Calculated properties

Task: estimate the HSE result for TlPt2S3 in P-3m1, #164.
Answer: calculated band gap 1.58 eV

Q: What does HSE give for KBaB5O9 in P2_1/c, #14?
A: The calculated band gap is 6.65 eV.

Q: What does GW (G0W0@r2SCAN) give for AlPS4 in I222, #23?
A: The calculated band gap is 4.59 eV.

Q: What does r2SCAN+rVV10 give for KAgPo in P4/nmm?
A: The calculated band gap is 0.50 eV.

Q: What does HSE give for K2Co2PdSe4 in Fmmm, #69?
A: The calculated band gap is 1.60 eV.

Q: What does HSE give for Rb2HAsO4·2H2O in P21/c?
A: The calculated band gap is 6.05 eV.

Task: estimate the HSE result for TiVO4 in I4_1md, #109.
Answer: calculated band gap 2.23 eV

Task: estimate the HSE result for Ag2PbO2 in C2/c, #15.
Answer: calculated band gap 2.25 eV

Q: What does HSE give for PbBi2Fe2TiO9 in Cmm2, #35?
A: The calculated band gap is 3.01 eV.

Measurements on Cs2PtBr6 (Fm-3m) find an optical gap of 1.88 eV (powder).
Task: estimate the HSE result for vacancy-ordered double perovskite Cs2PtBr6.
Answer: calculated band gap 2.26 eV

Task: estimate the HSE result for K3Ag2FeF9 in C2/m, #12.
Answer: calculated band gap 0.60 eV

Task: estimate the HSE result for LiMgGa2Br5 in Cmc21.
Answer: calculated band gap 2.89 eV